[HSE06] Al2As4CdGe (I-42m): calculated least direct gap = 1.77 eV
[HSE06] LiAgSn2F10·2H2O (P1): calculated least direct gap = 4.30 eV, calculated band gap with spin-orbit coupling = 4.23 eV
[r2SCAN+rVV10] HfK2Pt3S4Te2 (C2/m): calculated least direct gap = 1.15 eV
[HSE06] barium metaantimonate (BaSb2O6) (P-31m): calculated least direct gap = 4.94 eV
[HSE06] BeC2CaO6 (C2/c): calculated least direct gap = 7.13 eV
[r2SCAN+rVV10] GeNb2O7 (P21/c): calculated least direct gap = 2.77 eV
[HSE06] Li4ZrO3(O2) (C2/m): calculated least direct gap = 4.89 eV
[r2SCAN+U] Lu2NiO5 (C2/c): calculated least direct gap = 1.40 eV
[r²SCAN] Mg2Ge2O4(O2) (Pmma): calculated least direct gap = 2.93 eV [observed: Mg2Ge2O4(O2) (Pbca): optical gap 5.68 eV (polycrystal, 295 K, diffuse reflectance)]
[r²SCAN] Ca3La2N4 (C2/m): calculated least direct gap = 1.24 eV
[HSE06] AgLi4O3 (Pmmm): calculated least direct gap = 2.31 eV, density = 3.90 g/cm³, energy above competing phases = 71 meV/atom
[HSE06] GaMoO3 (R-3): calculated least direct gap = 3.41 eV, density = 6.75 g/cm³